Computed values

| Crystal | Space group | System | Theory | Remark | Result | experimental value |
|---|---|---|---|---|---|---|
| TiCrN2 | P4/mmm | +1.2% biaxial strain in the (110) plane | DFT (PBEsol) | - | D(E) averaged from about 0.2 eV below to about 0.2 eV above E$_F$ 0.398 states/eV per atom; Fermi velocity averaged over the Fermi surface 4.969 10⁵ m/s; degree of spin polarisation around E$_F$ 3.55 %; highest spin moment of any atom 2.080 μ_B; E$_{strain}$ 5.009 meV/atom; mean in-plane normal stress in the tension-positive convention 7.455 GPa | - |
| MnZnF$_4$ | I4$_1$/a | - | DFT (PBE) | not the ground state | total magnetic moment per atom 0.8 Bohr magnetons per atom | - |
| SrCaTi$_2$O$_6$ | I-42m | - | PBE+U | - | theoretical direct gap E$_g$,dir 2.501 eV | - |
| cubic perovskite RbPbI$_3$ | - | - | DFT (PBE) | without LO-TO splitting | highest Γ-point phonon frequency 63 cm⁻¹ | - |
| rock-salt ZnSe | - | - | DFT (PBE) | - | D(E) averaged from about 0.2 eV below to about 0.2 eV above E$_F$ 0.278 states/eV per atom; Fermi velocity averaged over the Fermi surface 4.844 10⁵ m/s; Voigt–Reuss–Hill shear modulus 34.61 GPa; Young's modulus E in the Hill approximation 89.38 GPa; C$_{11}$ 117.8 GPa; C$_{12}$ 48.17 GPa | ZnSe (F-43m): shear modulus = 28.9 GPa (polycrystal, ultrasonic pulse-echo overlap), Young's modulus = 67 GPa (polycrystal, standard CVD) |
| ordered ZnS$_{0.5}$Se$_{0.5}$ | P6$_3$mc | +1% biaxial strain parallel to (0001) | HSE06@PBE | - | theoretical energy band gap 2.4 eV | - |
| ZnGeAs2 | P-4m2 | - | PBE+rVV10L | - | total energy with respect to the I-42d structure 24.76 meV/atom | - |
| MoReS$_2$Se$_2$ | P3m1 | - | DFT-LDA | - | D(E) averaged from about 0.2 eV below to about 0.2 eV above E$_F$ 0.476 states/eV per atom | - |
| Tl2Mn3BiO8 | R-3m | - | PBE+U | - | lattice parameter a 6.520 Å; lattice parameter c 16.43 Å | - |
| KAlTe$_2$ | P3m1 | with the lattice vectors of AgAlTe$_2$ | DFT-LDA | doubtful | D(E) averaged from about 0.2 eV below to about 0.2 eV above E$_F$ 0.178 states/eV per atom | - |
| ordered Ge$_{0.25}$Si$_{0.75}$ | C2 | ε$_{biax}$ = -4.5% in the (001) plane, all other strains zero | DFT (PBEsol) | - | ⟨d$_{NN}$⟩ 2.289 Å; shortest Ge nearest-neighbour distance 2.312 Å; maximum first-shell bond length around germanium 2.404 Å | - |
| ordered Hf$_{0.5}$Zr$_{0.5}$O$_2$ | Pc | - | r2SCAN meta-GGA | - | shortest Zr nearest-neighbour distance 2.035 Å; maximum first-shell bond length around zirconium 2.259 Å | - |
| WIr$_3$O$_8$ | C2/m | - | PET-MAD-S 1.6 (machine-learned potential) | without LO-TO splitting | highest Γ-point phonon frequency 752 cm⁻¹ | - |
| Sr$_3$Fe$_4$Pb$_4$ | Immm | - | DFT (PBE) | - | lattice parameter a 5.011 Å; b 7.273 Å; lattice parameter c 15.49 Å | - |
| TiHfCSi | R3m | - | DFT (PBEsol) | without LO-TO splitting | highest Γ-point phonon frequency 618 cm⁻¹ | - |
| PtNi3GeSi3 | Pm | +1.5% uniaxial strain along [100] | DFT (PBEsol) | - | theoretical energy band gap 0.0 eV | - |
| FeCuSbAs | P3m1 | - | PET-OMat-S (machine-learned potential) | - | C$_{44}$ 20.22 GPa; Hill-averaged Poisson ratio 0.361; isotropic aggregate V$_P$ 4.054 km s⁻¹; isotropic aggregate V$_S$ 1.891 km s⁻¹; Debye temperature Θ$_D$ from the average sound velocity 247.0 K | - |
| Sr$_2$ZrSnO$_6$ | C2/m | - | DFT (PBE) | - | formation enthalpy -2.8 eV per atom | - |
| Mn$_2$NiO$_3$ | P-3m1 | - | HSE06 hybrid DFT | - | total magnetic moment per atom 2.0 Bohr magnetons per atom | - |
| SiGeO4 | P21 | - | PW91 | - | electron effective mass 0.64 m₀ | - |
| Mg$_{14}$AlSb | P-6m2 | -3.6% biaxial strain parallel to (10-10) | DFT-LDA | - | D(E) averaged from about 0.4 eV below to about 0.4 eV above E$_F$ 0.377 states/eV per atom | - |
| Al2AsSb | P-4m2 | - | GW (G0W0@LDA) | - | theoretical energy band gap 1.1 eV | - |
| Na$_2$TaNbO$_6$ | Pmm2 | - | WC | doubtful: it includes the strain energy of another functional's geometry | formation enthalpy -2.8 eV per atom | - |
| SrFe$_2$ZrO$_6$ | Imm2 | +0.5% biaxial strain parallel to (001) | DFT (PBEsol) | - | maximum first-shell bond length around iron 2.085 Å; lattice strain perpendicular to the (001) planes -0.378 % | - |
| Mn6O | P-31m | - | DFT (PBE) | - | D(E) averaged from about 0.2 eV below to about 0.2 eV above E$_F$ 1.128 states/eV per atom | - |
| MoSnS$_2$Te$_2$ | - | sheet | DFT (PBE) | - | D(E) averaged from about 0.2 eV below to about 0.2 eV above E$_F$ 0.416 states/eV per atom | - |
| ordered HgS$_{0.5}$Se$_{0.5}$ | P3m1 | -1.2% biaxial strain parallel to (0001) | Stillinger-Weber (force field) | - | minimum optical phonon frequency ω$_{min}$ at the Γ point (imaginary modes negative) 49.92 cm⁻¹ | - |
| HfZn$_2$Ge | P4/mmm | - | DFT (PBE) | - | volume 17 Å3/atom | - |
| Sc3RuC4 | Immm | - | DFT (PBEsol) | - | D(E) averaged from about 0.2 eV below to about 0.2 eV above E$_F$ 0.353 states/eV per atom | - |
| Li$_2$PbGeS$_4$ | I-4 | - | r2SCAN meta-GGA | doubtful: it includes the strain energy of another functional's geometry | formation enthalpy -0.9 eV per atom | - |
| SnGeSiO6 | P2 | - | r2SCAN meta-GGA | doubtful: it includes the strain energy of another functional's geometry | formation enthalpy -2.0 eV per atom | - |
| ordered In$_{0.5}$Al$_{0.5}$N | Pmc2$_1$ | +2.4% biaxial strain parallel to (001) | DFT (PBE) | without LO-TO splitting | highest Γ-point phonon frequency 675 cm⁻¹ | - |